Simulation summary

1. monoclinic Cs3ScICl5 (C2/c): HSE06 calculated band gap 4.34 eV
2. monoclinic AuInCl6 (C2), non-spin-polarized: r²SCAN+rVV10 calculated band gap 1.34 eV
3. mertieite-II (Pd8Sb3): r2SCAN calculated band gap 0.00 eV
4. orthorhombic HoIrSi (Pnma): r2SCAN (remark: 4f levels left out) calculated band gap 0.00 eV
5. SnCl2F2 (I4/mmm): HSE06 calculated band gap 3.96 eV
6. Y5I (P-3m1): r2SCAN calculated band gap 0.00 eV
7. triclinic Tl2SiSe3 (P-1): DD-RSH-CAM with spin-orbit coupling calculated band gap 2.12 eV; vs observed: Tl2SiSe3 (phase not stated): band gap = 2.1 eV
8. monoclinic Na4MgGe2Se6 (C2): r²SCAN+rVV10 calculated band gap 2.59 eV; vs observed: band gap = 2.53 eV
9. orthorhombic LaRh (Cmcm): r2SCAN calculated band gap 0.00 eV
10. tetragonal La5Si3 (I4/mcm): PBE calculated band gap 0.00 eV; vs observed: band gap = 0 eV (a metal, no gap)
11. CaAlSiH (P3m1): HSE06 calculated band gap 0.86 eV
12. KCd2IO6 (R3): HSE06 calculated band gap 2.99 eV
13. monoclinic ZrS2Cl2 (C2/m): HSE06+D3 calculated band gap 2.27 eV
14. orthorhombic Li4SiS4 (Pnma): HSE06 calculated band gap 4.37 eV
15. trigonal Cu4TeI2 (P-3m1): HSE06+D3 calculated band gap 1.60 eV
16. SrInS2F (Pmmn): HSE06 calculated band gap 1.78 eV
17. monoclinic NaGe2N3 (Cc), start: r²SCAN: GW (G₀W₀@r²SCAN) calculated band gap 3.36 eV
18. AlTeI (Pmmn): HSE06 calculated band gap 1.20 eV
19. orthorhombic ZrSnS3 (Pnma): HSE06 calculated band gap 1.52 eV; vs observed: band gap = 1.16 eV (powder, optical measurement)
20. ZnSnAs2P12 (Pnma): PBEsol calculated band gap 0.58 eV
21. trigonal YBiO2S (P3m1): HSE06+D3 calculated band gap 3.32 eV
22. Be7Te5Se2 (P21): DD-r²SCANH with spin-orbit coupling calculated band gap 3.30 eV
23. K2Tc3Se6 (C2/c): HSE06 calculated band gap 1.61 eV
24. hexagonal ZnGaAsI (P63/mmc): HSE06+D3 calculated band gap 1.42 eV